DFT results

optB88-vdW gives HgInGaTe4 in Aem2 an energy relative to the I-4 order of 14.89 meV/atom.

DFT (PBE) gives Cu7In3 in C2 a lattice constant a of 9.348 Å, a lattice constant b of 4.801 Å, a lattice constant c of 7.311 Å, a density of 8.723 g/cm³, a mean distance to the nearest neighbour of 2.652 Å and a β of the conventional cell of 113.7 °.

DFT (r2SCAN) gives C6NbTa5 in #12 (+1.6% uniaxial strain along [100], other dimensions held) a density of states within about 0.4 eV of the Fermi level of 0.310 states/eV per atom, an energy relative to the unstrained cell of 5.181 meV/atom and a uniaxial stress, positive in tension of 9.170 GPa.

PBE+D3(BJ) gives 4H-SnS2 in P63mc a volume of 23 Å³/atom.

BLYP predicts that Co3Fe4Ni in #229 (remark: doubtful: it includes the strain energy of another functional's geometry) has a formation energy of 0.0 eV/atom.

DFT (PBE) predicts that Al2AsSb in #160 (+2% biaxial strain in the (11-20) plane) has a strain normal to the (11-20) plane of -1.060 %.

PBE+D3(BJ) gives S4Se2Zr3 in #2 (+0.5% biaxial strain in the (001) plane) a volume of 23 Å³/atom.

DFT (PBE) predicts that a sheet of Ti2SSe3 (-0.75% uniaxial strain in its plane, at right angles to a shortest lattice vector) (remark: doubtful) has a density of states within about 0.2 eV of the Fermi level of 0.259 states/eV per atom.

r²SCAN+rVV10 predicts that NbSTaTe3 in #156 has a formation energy of -0.6 eV/atom.

DFT (PBEsol) gives Ge3Sb4 in #227 a density of states within about 0.4 eV of the Fermi level of 0.686 states/eV per atom.

PET-OMat-S+D3(BJ) (machine-learned potential) gives BiSbSe2Te in #160 (remark: without LO-TO splitting) a highest zone-center phonon of 178 cm-1. Measurements on it find a highest zone-centre phonon of 186.6 cm⁻¹ (5 K, polarised Raman scattering).

DFT (PBEsol) gives LiMgPtSn in #216 a density of states within about 0.2 eV of the Fermi level of 0.270 states/eV per atom, a mean Fermi velocity of 9.738 10⁵ m/s, a shear modulus (Hill average) of 45.67 GPa, a Young's modulus (Hill average) of 118.5 GPa, an elastic constant C11 of 125.7 GPa and an elastic constant C12 of 83.79 GPa.

DFT (PBE) gives LuNaSe2 in #166 (remark: without LO-TO splitting) a highest zone-center phonon of 181 cm-1.

DFT (PBEsol) predicts that AlInO6Sc2 in #146 (R3 order with 23% unlike pairs) (remark: doubtful: it includes the strain energy of another functional's geometry) has an energy relative to the R3 order with 46% unlike pairs of 16.11 meV/atom.

BLYP predicts that NaAgBr2 in P4/mmm has an elastic constant C13 of 17.01 GPa, an elastic constant C33 of 42.50 GPa, an elastic constant C44 of 7.44 GPa, a Poisson's ratio (Hill average) of 0.338, a longitudinal speed of sound in a polycrystal of 2.963 km/s and a transverse speed of sound in a polycrystal of 1.467 km/s.

PET-OMat-S (machine-learned potential) gives HgSTeZn in #156 a lowest optical phonon at the zone centre (negative if imaginary) of 27.31 cm⁻¹.